DFT results

- Al11RuY in P-1, neutral missing Al atom (next to 9 Al, 1 Ru and 2 Y), 26-atom cell, from the pure elements: DFT-HSE06 (remark: doubtful: it includes the strain energy of another functional's geometry) formation energy E_f 0.47 eV
- CaMgScIn in F-43m, Ag substituting for Mg, 1 in 8: r2SCAN+SOC (remark: doubtful: it includes the strain energy of another functional's geometry) substitution energy -0.53 eV
- 6H-zinc sulfide in P63mc, Cr incorporated on the Zn sublattice (site 3 of 3), 1 in 18: DFT-r2SCAN net spin magnetization integrated over the cell 4 μ_B, maximum local spin moment 3.469 μ_B
- PNO in Cc, As incorporated on the N sublattice, 6.25% As: WC calculated widest DOS gap near the Fermi level EF 3.345 eV, calculated energy gap between occupied and unoccupied states 3.345 eV
- IrSbS in Pca21: r2SCAN+rVV10 mean atomic volume 18.5 Å3/atom [measured: volume 18.23 Å³/atom (diffraction)]
- Ba5Ga2Bi5 in C2/m, (110) surface, 9.0 Å film: DFT-r2SCAN surface formation energy 0.51 J/m²
- MgHgSe2 in I-42d, neutral Hg-on-Mg antisite, 32-atom cell, from the pure elements: MS0 (remark: doubtful: it includes the strain energy of another functional's geometry) formation energy E_f 2.36 eV
- Al2Ga2InP5 in Cm: MACE-MPA-0 (machine-learned potential) lowest optical phonon frequency at Γ (imaginary shown as negative) 71.58 1/cm
- CuMgCa in Pbcm: DFT-PBEsol lattice parameter along the a axis 5.715 Å, lattice parameter b 7.810 Å, lattice parameter c 6.004 Å, density 3.170 g/cm3, mean nearest-neighbour (NN) spacing 2.814 Å, minimum atomic pair distance r_min 2.705 Å
- (101)-oriented GaAuSe2 surface in P42/m, 13.2 Å film: DFT-r2SCAN electron affinity (EA) 3.86 eV
- (10-10)-oriented InNiY surface in P-62m, 6.4 Å film: DFT-r2SCAN (remark: doubtful) density of states within about 0.2 eV of the Fermi energy 0.987 states/eV per atom
- Zn6MgO7 in R3, neutral missing Zn atom (site 1 of 2), 28-atom cell: DSH (remark: doubtful) calculated widest DOS gap near the Fermi level EF 1.691 eV
- V2WO5N in Cm, middle pair: DFT-r2SCAN lattice parameter along the a axis 6.693 Å, lattice parameter b 6.490 Å, lattice parameter c 8.829 Å, d_min(N–N) 4.077 Å
- Bi2Ag3Rb2Cs in R-3m: SCAN+rVV10 formation energy from the elements -0.32 eV atom⁻¹
- InGa3Al4P8 in P1, Si substituting for Ga (site 2 of 3), 1 in 6: DFT-r2SCAN calculated widest DOS gap near the Fermi level EF 1.541 eV, calculated energy gap between occupied and unoccupied states 0.000 eV
- CuNb2CS2 in P3m1: TM density of states within about 0.4 eV of the Fermi energy 0.283 states/eV per atom
- BaSi2 in C2/m, (010) surface, 4.2 Å film: MS1 (remark: doubtful: it includes the strain energy of another functional's geometry) surface formation energy 0.58 J/m²
- Ni2NbTe2Se in P21/m, atomically thin sheet, 1 layer: SCAN+rVV10 density of states within about 0.2 eV of the Fermi energy 0.400 states/eV per atom
- Ge4SSe3 in P21/m: rVV10 formation energy from the elements -0.30 eV atom⁻¹
- Yb5Sn3 in I4/mcm, neutral Sn vacancy (10-fold site), 32-atom cell: v2-sregTM (remark: doubtful) density of states within about 0.4 eV of the Fermi energy 0.550 states/eV per atom
- (100)-oriented Ga2Co surface in I4/mmm, 7.9 Å film: r2SCAN+rVV10 vacuum work function 4.66 eV
- α-arsenic triselenide: DD-r2SCANH calculated widest DOS gap near the Fermi level EF 2.080 eV, calculated energy gap between occupied and unoccupied states 2.080 eV [measured: band gap 2.1 eV (crystalline)]
- Ga2B2P3Sb in P1, neutral P vacancy (site 2 of 6), 32-atom cell: DFT-r2SCAN maximum atomic displacement in the host lattice 0.358 Å
- AlGa3As4 in R3m, neutral Ga on the Al site (site 2 of 2), 48-atom cell: DFT-HSE06 calculated widest DOS gap near the Fermi level EF 1.532 eV, calculated energy gap between occupied and unoccupied states 1.532 eV [measured: Ga0.75Al0.25As (alloy, F-43m): band gap 1.81 eV (film, 300 K, direct, reflectivity)]
- In2AlN2P in Imm2, (010) surface, 5.0 Å film: DFT-PBEsol surface formation energy 0.36 J/m²
- (11-20)-oriented TlCsTe surface in P3m1, 7.5 Å film: DFT-HSE06 mean nearest-neighbour (NN) spacing 3.315 Å, separation of the film's two opposite outermost atomic planes 5.811 Å, minimum atomic pair distance r_min 3.032 Å
- ThOHCl in R-3m, sheet, 3 layers: r2SCAN+D3(BJ) hole effective mass mh* harmonically averaged over directions 3.047 mₑ
- BiCuPd14 in Amm2, neutral Cu on the Pd site (site 6 of 7), 32-atom cell, from the pure elements: r2SCAN+SOC (remark: doubtful: it includes the strain energy of another functional's geometry) formation energy E_f 0.11 eV
- Cd5S3Se2 in C2, neutral missing Cd atom (site 1 of 3), 30-atom cell, from the pure elements: PET-OMat-S+D3(BJ) (machine-learned potential) formation energy E_f 3.33 eV
- Zr4Mo3WSi4 in C2/m: PET-MAD-S 1.6 (machine-learned potential) formation energy from the elements -0.66 eV atom⁻¹
- SnHgCu2Se3S in Cm: HSE12 (remark: doubtful: it includes the strain energy of another functional's geometry) alloy formation enthalpy from the I-42m parent compounds Cu2HgSnSe4 and Cu2HgSnS4 2.551 meV per atom
- Mo3WS6Se2 in Imm2, neutral interstitial H, 24-atom cell: HSE06+D3(BJ) (remark: doubtful) calculated widest DOS gap near the Fermi level EF 0.879 eV, net spin magnetization integrated over the cell 0.500 μ_B, maximum local spin moment 0.161 μ_B